First-principles data

β-HgS [F-43m]; r²SCAN+D3(BJ); average volume per atom: 25.8 Å³/atom [experiment: volume 25.05 Å³/atom (diffraction)]
HfTa2C3 [Cmcm]; PET-MAD-S 1.6 (machine-learned potential); average volume per atom: 11.5 Å³/atom
ZrTa2WC4 [Cmmm]; PET-OMat-S (machine-learned potential); average volume per atom: 11.4 Å³/atom
Si2SnGe [P31m], biaxial ε∥ = -3%, (0001) plane; GFN1-xTB (tight binding); average volume per atom: 23.9 Å³/atom
Cd2HfSnO6 [C2/m]; DFT (r2SCAN); average volume per atom: 12.4 Å³/atom
BaSr2Hf3O9 [P-3m1]; DFT (PBEsol); average volume per atom: 14.0 Å³/atom
ZnSnO2 [Pm], at 8 GPa; DFT (PBE); average volume per atom: 13.7 Å³/atom
In4Ga3N3Sb4 [Cm], at 1.5 gigapascals; PET-MAD-S 1.6 (machine-learned potential); average volume per atom: 22.3 Å³/atom
24R-SiC, at 1.5 gigapascals; SevenNet-l3i5 (machine-learned potential); average volume per atom: 10.4 Å³/atom [experiment: SiC (24-layer polytype, R3m) at ambient pressure: volume 10.37 Å³/atom (diffraction)]
HfZrNi2Al2 [Amm2]; PET-OMat-S (machine-learned potential); average volume per atom: 15.8 Å³/atom
defect chalcopyrite HgGa2S4 [I-4]; DFT (PBE); average volume per atom: 23.9 Å³/atom [experiment: volume 22.21 Å³/atom (diffraction)]
MnSe [P63/mmc]; DFT (PBEsol) (remark: not the ground state); average volume per atom: 17.4 Å³/atom [experiment: MnSe (P63mc): volume 24.70 Å³/atom (diffraction)]
Li3Ni3SiO8 [P2/m]; PBE+U; average volume per atom: 9.0 Å³/atom
RbPbBr2I [P4/mmm]; PBE+SOC; average volume per atom: 45.6 Å³/atom
AlSb [Cmcm]; PET-OMAD-S (machine-learned potential) (remark: doubtful: it relaxed to a cell whose proportions differ from the given one's by over 8%); average volume per atom: 23.1 Å³/atom [experiment: AlSb (F-43m): volume 28.86 Å³/atom (diffraction)]
Hf2VNiSi4 [Pm]; DFT (r2SCAN); average volume per atom: 15.4 Å³/atom
Ge5Si9 [C2]; DFT (PBE); average volume per atom: 21.6 Å³/atom
Sc4IrPtGa2 [R-3m], -1.6% biaxial strain in the (0001) plane; PET-OMat-S (machine-learned potential); average volume per atom: 17.9 Å³/atom
Nb2Ta3 [I4/mmm]; optB88-vdW; average volume per atom: 18.2 Å³/atom
hexagonal BaTiO3 [P63/mmc], uniaxially strained by +1% along [0001]; SevenNet-0+D3(BJ) (machine-learned potential); average volume per atom: 13.4 Å³/atom [experiment: unstrained BaTiO3 (P63/mmc): volume 13.21 Å³/atom (296 K, diffraction)]
IrNiSi2 [Pmn21]; DFT (r2SCAN); average volume per atom: 13.3 Å³/atom
Nb2Mo2SSe7 [P3m1]; GFN1-xTB (tight binding); average volume per atom: 18.4 Å³/atom
Li2Ni3VO8 [P2/c]; PBE+U; average volume per atom: 10.6 Å³/atom
Cd8Se3Te5 [Pm]; bond-order (force field); average volume per atom: 31.5 Å³/atom